{"compound": "vacancy-ordered double perovskite Cs2TeBr6", "space_group": "Fm-3m", "system": "Se substituting for Br, 1 in 24", "method": "HSE", "calculated largest energy gap near the Fermi level [eV]": 1.887, "calculated energy gap between occupied and unoccupied states [eV]": 0.749, "total spin moment ms of the cell [μ_B]": 1, "largest atomic spin magnetic moment [μ_B]": 0.277, "expt.": "undoped Cs2TeBr6 (Fm-3m): optical gap 2.2 eV (optical)"}
{"compound": "Zn8S5Se2Te", "space_group": "P3m1", "system": "neutral Te-on-Zn antisite (site 5 of 8), 48-atom cell", "method": "r²SCAN", "total spin moment ms of the cell [μ_B]": 0.003, "largest atomic spin magnetic moment [μ_B]": 0.000}
{"compound": "Zn5MgS5Se", "space_group": "No. 6", "system": "neutral S vacancy (site 2 of 5), 24-atom cell, chemical potentials of the pure elements", "method": "GGA-PBEsol", "formation energy E_f [eV]": 3.83}
{"compound": "Rb2MgCl2Br2", "space_group": "I4/mmm", "system": "(001) surface, 8.4 Å film", "method": "PBEsol+D3(BJ)", "calculated direct gap Eg,dir [eV]": 4.385}
{"compound": "GaRu3Ti2", "space_group": "No. 123", "system": "(110) face, d_slab = 8.6 Å", "method": "GGA-PBEsol", "density of electronic states g(E) within roughly 0.2 eV on either side of the Fermi level [states/eV per atom]": 0.744}
{"compound": "HfZr3Cr2Mn6", "space_group": "R3m", "method": "SevenNet-0 (machine-learned potential)", "Γ-point frequency of the computational cell's topmost phonon branch [1/cm]": 272.6, "ΔE_mix vs. R-3m Zr2CrMn3 and R-3m Hf2CrMn3 [meV/atom]": -0.438}
{"compound": "HfTl2Se3", "space_group": "No. 11", "method": "HSE", "remark": "doubtful", "electron effective mass [m₀]": 0.45}
{"compound": "antiperovskite Na3SeH", "method": "r²SCAN", "polycrystalline P-wave velocity [km s⁻¹]": 4.758, "polycrystalline transverse sound velocity [km s⁻¹]": 2.959, "Debye temperature ΘD from the average sound velocity [K]": 369.1}
{"compound": "Zn3HgS3Te", "space_group": "No. 160", "system": "neutral S vacancy (site 1 of 3), 32 atoms per supercell", "method": "LDA", "total spin moment ms of the cell [μ_B]": 0.000, "largest atomic spin magnetic moment [μ_B]": 0.000}
{"compound": "SnAu5", "space_group": "No. 155", "system": "Mn replacing Au (next to 9 Au and 3 Sn), substituted fraction x = 1/20", "method": "AM05", "remark": "doubtful: it includes the strain energy of another functional's geometry", "substitution energy [eV]": 0.31}
{"compound": "PtAu3", "system": "(110) film, about 8 Å thick ({100} on the underlying cubic axes), with Ag for the outermost Au", "method": "MS-B86bl", "density of electronic states g(E) within roughly 0.2 eV on either side of the Fermi level [states/eV per atom]": 0.416}
{"compound": "Ti4NbMo3Fe4", "space_group": "P2/m", "method": "MACE-MPA-0 (machine-learned potential)", "Debye temperature ΘD from the average sound velocity [K]": 361.7}